MgZn3Se2Te2 [Cmm2] was studied in r2SCAN meta-GGA, where its V/N equals 26.6 Å³ per atom.
Within r2SCAN meta-GGA, gamma′-Co3Ta (+3% uniaxial strain parallel to [111]) is found to have a unit cell dimension a of 3.625 Å, a calculated density of 12.48 g/cm³, an avg. NN distance rNN of 2.532 Å, a shortest Ta nearest-neighbour distance of 2.532 Å, a longest Ta–neighbour distance in the first coordination sphere of 2.594 Å and an average lateral strain of -0.587 %. Experimentally, unstrained Co3Ta (α, Cu3Au type, Pm-3m) has a density of 12.25 g/cm³ (X-ray density, metastable phase, X-ray diffraction). Experimentally, unstrained Co3Ta (Pm-3m) has a = 3.67 Å (diffraction).
FeV4Se4 [No. 87] was studied in r2SCAN meta-GGA (remark: doubtful), where its average DOS within approximately ±0.2 eV of the Fermi level equals 0.616 states/eV per atom, its DOS spin polarization near EF equals 17.97 % and its largest local magnetic moment (spin contribution) equals 2.498 Bohr magnetons.
Ag2InBi3 [Amm2] was studied in HSE06 hybrid DFT, where its computed band gap equals 0.00 eV.
Within MACE-MPA-0 (machine-learned potential), NiV2HfSi4 [No. 6] is found to have a softest optical mode frequency at q = 0 (negative if unstable) of 93.65 1/cm.
AgCu2O4 [Imma] was studied in r2SCAN meta-GGA, where its b-axis lattice constant equals 10.12 Å, its unit-cell parameter c equals 5.856 Å, its calculated density equals 5.601 g/cm³, its avg. NN distance rNN equals 1.881 Å, its shortest Cu nearest-neighbour distance equals 1.855 Å and its longest Cu–neighbour distance in the first coordination sphere equals 1.858 Å.
Ni2Au7 [No. 162] (-1% uniaxial strain parallel to [1-100]) was studied in EAM (force field), where its V/N equals 15.8 Å³ per atom.
ZnO2 [P42/mnm] was studied in r2SCAN meta-GGA, where its V/N equals 10.4 Å³ per atom.
Within DFT-LDA, C7H8O2Te [No. 2] (pressurized to 2 GPa) is found to have an electron band mass of 1.67 m₀.
GaInNb4C2 [No. 187] was studied in PET-MAD-S 1.6 (machine-learned potential), where its V/N equals 15.2 Å³ per atom.
AlGa3As4 [No. 156] was studied in MACE-MPA-0 (machine-learned potential), where its E_form equals -0.39 eV per atom.
In2AuTi3 [No. 123] (in the unit cell of Sc3AuIn2) was studied in PBEsol+DMFT, where its largest persistent d-electron local moment in the paramagnet equals 0.676 Bohr magnetons, its maximum instantaneous local moment of a d shell equals 1.800 Bohr magnetons and its quasiparticle mass enhancement equals 1.647.
Within r2SCAN meta-GGA, TiAgCu3Te4 [No. 23] ((001)-plane biaxial strain: -0.8%) is found to have a computed band gap of 1.03 eV.
Within SevenNet-0 (machine-learned potential), AlZn7Sr2 [No. 115] is found to have an E_form of -0.25 eV per atom.
La2Rh4FeSb3 [P-4m2] was studied in GGA-PBEsol (remark: without LO-TO splitting), where its highest-frequency Γ mode without LO–TO splitting equals 247 1/cm.
Within revTPSS, TaHgCu [P4/nmm] is found to have an average DOS within approximately ±0.2 eV of the Fermi level of 0.579 states/eV per atom.
Within GGA-PBEsol, Ni2Fe5Mn [No. 139] is found to have an E_form of 0.10 eV per atom.
Pd2Ni2GeTi [No. 99] was studied in DFT-LDA, where its computed band gap equals 0.00 eV.
Mg5Hg3S7Se [No. 156] (+2% biaxial strain in (0001), no Poisson relaxation) was studied in rSCAN, where its electron band mass equals 0.18 m₀.
Within r2SCAN+D3(BJ), C2H3P [Cmc21] (remark: without LO-TO splitting) is found to have a highest-frequency Γ mode without LO–TO splitting of 3057 1/cm.
Within GGA-PBEsol, RuAuCu4 [Pmmm] is found to have a calculated density of 12.00 g/cm³, an avg. NN distance rNN of 2.577 Å, a unit cell dimension a of 2.599 Å, a b-axis lattice constant of 3.635 Å, a unit-cell parameter c of 8.087 Å and a Ru-site bond length averaged over the 12 nearest neighbours of 2.596 Å.
NiCoW2Si2 [No. 166] was studied in PET-OMat-S (machine-learned potential), where its E_form equals 0.15 eV per atom.
Within HSE06+D3, CTe2 (carbon ditelluride) [No. 60] (remark: doubtful) is found to have an electron band mass of 0.73 m₀.
RuGe [No. 12] was studied in SevenNet-l3i5 (machine-learned potential), where its V/N equals 15.8 Å³ per atom.
SnGe4Si7 [No. 8] was studied in GFN1-xTB (tight binding), where its isotropic aggregate VS equals 3.175 km s⁻¹ and its elastic Debye temperature θD equals 368.4 K.
Within r2SCAN meta-GGA, IrZr6Sb2 [No. 189] (+2.4% biaxial strain in (0001), no Poisson relaxation) is found to have an average DOS within approximately ±0.2 eV of the Fermi level of 0.630 states/eV per atom, an E_strain of 22.24 meV/atom and a mean in-plane stress (negative in compression) of 6.536 GPa.
SnInNaTe4 [No. 82] was studied in r2SCAN meta-GGA, where its electron band mass equals 0.48 m₀.
Within PBE+U, V2Cr2SrO8 [No. 1] is found to have a largest local magnetic moment (spin contribution) of 3.020 Bohr magnetons.
CsBrF2 [R-3m] (on the lattice of CsClF2) was studied in HSE06 hybrid DFT (remark: doubtful: it relaxed to a cell whose proportions differ from the given one's by over 8%), where its electron band mass equals 1.05 m₀.
Within HSE06+D3(BJ), C6N6Te3 [No. 11] is found to have a computed band gap of 0.73 eV.
Ga3B3As4Sb2 [No. 156] was studied in GGA-PBEsol, where its E_form equals 0.08 eV per atom.
Within DFT-LDA, Sc2SeTe2 [No. 166] is found to have an average DOS within approximately ±0.2 eV of the Fermi level of 0.172 states/eV per atom.